Computed values

Formula  Symmetry  Case  Method  Remark  Result  measured
3R-MoSSe  R3m  -  HSE06  -  calculated band-gap energy 1.19 eV  MoSSe (P3m1): band gap 1.96 eV (film, 1 layer, 13 K, scanning tunnelling spectroscopy)
Bi2O2Se  I4/mmm  (101) surface, 3.7 Å film  PBE+D3(BJ)  -  ionisation energy 5.13 eV  Bi2O2Se (I4/mmm): ionisation energy 5.1 eV (n-type, valence band level)
zinc silicon nitride (ZnSiN2)  R3m  (11-20) face, 4.6-Å-thick slab  PW91  -  calculated band-gap energy 1.03 eV  -
(11-20)-oriented InAl2N3 surface  P3m1  9.8-Å-thick slab  HSE06@PBE  -  calculated direct band gap 2.157 eV  -
(100)-oriented GeSiO4 surface  Pmn21  4.2-Å-thick slab  HSE06@PBE  -  calculated band-gap energy 1.94 eV  -
K6Si2O7  P21/c  neutral V_O (site 4 of 4), vs. pure elements, 30 atoms/cell  MACE-MPA-0+D3(BJ) (machine-learned potential)  -  E_form 6.20 eV  -
γ-phosphorus(V) nitride  -  -  r²SCAN  -  lattice constant a 2.611 Å; lattice parameter b 12.90 Å; lattice parameter c 4.420 Å  a = 2.613, b = 12.872, c = 4.4 Å (diffraction, on the paper's own axes)
(100)-oriented WMoSi4 surface  C2/m  7.8-Å-thick slab  PBE  doubtful: it includes the strain energy of another functional's geometry  surface energy per unit area 2.43 J/m²  -
NbReGe4  C2/m  -  MACE-MPA-0 (machine-learned potential)  without LO-TO splitting  maximum zone-center phonon frequency (no LO-TO splitting) 214 cm^-1  -
NbRu3  P4/mmm  Co_Ru (site 2 of 2), -1.6% (001) epitaxial strain, dopant fraction 1/24  PBEsol  -  substitution energy E_sub -0.07 eV  -
GeSi3C3Sn  P3m1  neutral H interstitial, 32-atom cell  LDA  -  density of states N(E) averaged over approximately E_F ± 0.4 eV 0.091 states/eV per atom  -
Zr2HO3  Pn-3m  -  PBE  -  V/N 11.0 Å^3/atom  -
ScInN2  -  (100) film, about 10 Å thick ({110} on the underlying cubic axes), with Y for the outermost Sc  PBE  -  calculated direct band gap 0.347 eV  -
SnGeBi4Te8  Cm  -  PBE+D3(BJ)  -  heat of formation -0.21 eV atom⁻¹  -
3C-metallic silver  -  -  r²SCAN  -  DOS at the Fermi level 0.253 states/eV per atom; average v_F 14.97 10⁵ m/s  -
δ′-Ti2N  I41/amd  -  LDA  -  density of states N(E) averaged over approximately E_F ± 0.4 eV 0.480 states/eV per atom  -
Sr2CaHg3  P-3m1  -  PBE  doubtful: it includes the strain energy of another functional's geometry  alloy formation enthalpy from the Pm-3m parent compounds SrHg and CaHg 11.05 meV per atom  -
SrPtAs  P63/mmc  (11-20) surface, 4.2 Å film  RPBE  -  WF 3.24 eV  -
(11-20)-oriented VNbC2 surface  P-6m2  6.1-Å-thick slab  PBEsol  -  mean nearest-neighbour distance 1.919 Å; slab thickness between the outermost nuclei 4.623 Å; shortest interatomic distance d_min 1.498 Å  -
(010)-oriented PtNiGe2 surface  Pmc21  17.9-Å-thick slab  PBEsol  -  mean nearest-neighbour distance 2.391 Å; slab thickness between the outermost nuclei 16.42 Å; shortest interatomic distance d_min 2.360 Å  -
Heusler TiCo2Sn  -  -  r²SCAN  -  average v_F 4.513 10⁵ m/s; maximum site-projected spin moment 1.204 μ_B  ordered moment 1.03 μB (for Co, Moment per Co)
gallium(III) antimonide (GaSb)  -  (110)-oriented film, film thickness ~9 Å  r²SCAN  -  electron affinity 3.92 eV  -
lithium metatitanate (Li2TiO3)  Immm  (010) face, 7.9-Å-thick slab  PBEsol  -  calculated direct band gap 3.159 eV  -
(11-20)-oriented wurtzite beryllium telluride surface  P63mc  4.0-Å-thick slab  HSE06  -  ionisation energy 6.48 eV  -